Computed values

compound & space group & case & method & remark & result & observed \\
\hline
defect chalcopyrite CdGa2S4 & I-4 & - & DFT-PBE & doubtful & c-axis length 10.36 Å & a = 5.577, c = 10.08 Å (defect chalcopyrite, 298 K) \\
CuInO2 & P4mm & - & DFT-PBE & doubtful & c-axis length 3.292 Å & - \\
rhombohedral bismuth & R$\bar{3}$m & - & DFT-PBE & doubtful & c-axis length 12.08 Å & a = 4.546, c = 11.86 Å (hex) \\
hafnium zirconium niobium nitride (HfZrNbN$_3$) & P$\bar{3}$m1 & -1% uniaxial strain along [11-20] & DFT-PBE & - & c-axis length 15.70 Å; ρ 9.770 g cm⁻³; mean nearest-neighbour distance 2.237 Å; min. Zr–1NN distance 2.275 Å; longest Zr bond length in the first coordination shell 2.306 Å; mean lateral strain ε$_{lat}$ 0.312 % & - \\
indium nitride & - & -1.5% biaxial strain in the (10-10) plane & DFT-PBE & - & c-axis length 5.690 Å; ρ 6.815 g cm⁻³; mean nearest-neighbour distance 2.167 Å; min. N–1NN distance 2.167 Å; longest N bond length in the first coordination shell 2.173 Å; lattice strain Δd/d$_0$ of the (10$\bar{1}$0) planes 1.312 % & unstrained InN (P63mc): a = 3.533, c = 5.692 Å; unstrained InN (wurtzite, P63mc): density = 6.78 g/cm³ \\
Al$_2$Ga$_2$B$_3$As$_7$ & I$\bar{4}$m2 & +1.2% uniaxial strain along [100] & DFT-PBEsol & - & c-axis length 37.89 Å; ρ 4.753 g cm⁻³; mean nearest-neighbour distance 2.253 Å; min. Ga–1NN distance 2.395 Å; longest Ga bond length in the first coordination shell 2.402 Å; mean lateral strain ε$_{lat}$ -0.235 % & - \\
MoPtS4 & P-6m2 & +1.6% uniaxial strain along [11-20] & PBE+D3(BJ) & - & c-axis length 11.72 Å; ρ 6.444 g cm⁻³; mean nearest-neighbour distance 2.414 Å; min. S–1NN distance 2.411 Å; longest S bond length in the first coordination shell 2.436 Å; mean lateral strain ε$_{lat}$ -0.429 % & - \\
SiGe$_2$C & P$\bar{4}$m2 & +1% uniaxial strain along [100] & DFT-PBEsol & - & c-axis length 5.145 Å; ρ 4.666 g cm⁻³; mean nearest-neighbour distance 2.149 Å; min. Ge–1NN distance 2.084 Å; longest Ge bond length in the first coordination shell 2.333 Å; mean lateral strain ε$_{lat}$ -0.240 % & - \\
TiNiSi4 & R-3m & -3% uniaxial strain along [1-100] & DFT-PBEsol & - & c-axis length 22.73 Å; ρ 4.241 g cm⁻³; mean nearest-neighbour distance 2.347 Å; min. Ni–1NN distance 2.291 Å; longest Ni bond length in the first coordination shell 2.339 Å; mean lateral strain ε$_{lat}$ 0.957 % & - \\
glaserite-type Cr$_2$NaK$_3$O$_8$ & - & +1% biaxial strain in the (10-10) plane & DFT-PBEsol & - & c-axis length 7.560 Å; ρ 2.777 g cm⁻³; mean nearest-neighbour distance 1.919 Å; min. Cr–1NN distance 1.629 Å; longest Cr bond length in the first coordination shell 1.655 Å; lattice strain Δd/d$_0$ of the (10$\bar{1}$0) planes -0.708 % & unstrained Cr2NaK3O8 (hexagonal, P-3m1): density = 2.767 g/cm³; unstrained Cr2NaK3O8 (P-3m1): a = 5.858, c = 7.523 Å (diffraction) \\
Hg$_2$SeS & P$\bar{4}$m2 & -1.2% biaxial strain in the (100) plane & DFT (LDA) & - & c-axis length 5.893 Å; ρ 8.121 g cm⁻³; mean nearest-neighbour distance 2.551 Å; min. Hg–1NN distance 2.530 Å; longest Hg bond length in the first coordination shell 2.618 Å; lattice strain Δd/d$_0$ of the (100) planes 1.315 % & - \\
AlB$_2$N$_3$ & P$\bar{6}$m2 & - & PBE+D3(BJ) & doubtful & c-axis length 20.28 Å & - \\